Calculated properties

formula  symmetry  case  functional  remark  result  experimental value
cubic SrZrO3  Pm-3m  -  r²SCAN  -  volume 14.2 Å³ per atom  SrZrO3 (Pnma): volume 13.79 Å³/atom (diffraction)
CdI2-type MgI2  -  -  PBE+rVV10L  -  shear modulus (Hill average) 8.30 GPa; Young's modulus (Hill average) 20.89 GPa; elastic constant C11 44.67 GPa; elastic constant C12 12.72 GPa; elastic constant C13 4.63 GPa  -
HFeSe2  Cmcm  -  GGA-PBEsol  -  density 5.593 g/cm³; mean distance to the nearest neighbour 2.048 Å; lattice constant a 3.499 Å; lattice constant b 15.75 Å; lattice constant c 4.629 Å; mean distance from the Se site to its first shell of neighbours 2.188 Å  -
Cs4Au6S5  P31m  +0.5% [0001] uniaxial strain  GGA-PBE  -  theoretical band gap 2.27 eV  -
Cs4As3Cl3  Cm  -1% biaxial strain in the (001) plane  r²SCAN  -  volume 41.7 Å³ per atom  -
Ga2S2Te  I41md  -  GGA-PBEsol  doubtful  lattice constant c 10.16 Å; mean distance to the nearest neighbour 2.361 Å  -
Sr2MgWO6  I4/m  under biaxial strain of -1% in the (001) plane  GGA-PBEsol  -  energy relative to the unstrained cell 1.951 meV/atom; mean in-plane stress, positive in tension -2.551 GPa  -
CoNi2WO6  R3  -  SevenNet-l3i5 (machine-learned potential)  -  elastic constant C44 52.19 GPa  -
CuZnO2  P3m1  -  GGA-PBE  -  magnetic moment 0.16 μB per atom  -
Hf3ZrO8  P-4m2  +1.6% biaxial strain in the (100) plane  GGA-PBEsol  -  lattice constant c 10.47 Å; density 9.355 g/cm³; mean distance to the nearest neighbour 2.065 Å; shortest distance from Zr to its first shell of neighbours 2.056 Å; longest distance from Zr to its first shell of neighbours 2.084 Å; strain normal to the (100) plane -1.224 %  -
Fe2Co4InAl  R-3m  +3.6% biaxial strain in the (0001) plane, other dimensions held  r2SCAN+rVV10  -  theoretical band gap 0.00 eV  -
cubic HfO2  -  -  GGA-PBE  -  Poisson's ratio (Hill average) 0.294; longitudinal speed of sound in a polycrystal 6.191 km/s; transverse speed of sound in a polycrystal 3.343 km/s; elastic Debye temperature 503.8 K  HfO2 (P21/c): Debye temperature 484 K (polycrystal, from elastic constants, from sonic-resonance elastic moduli); HfO2 (phase not stated): Poisson's ratio 0.25 (bulk value)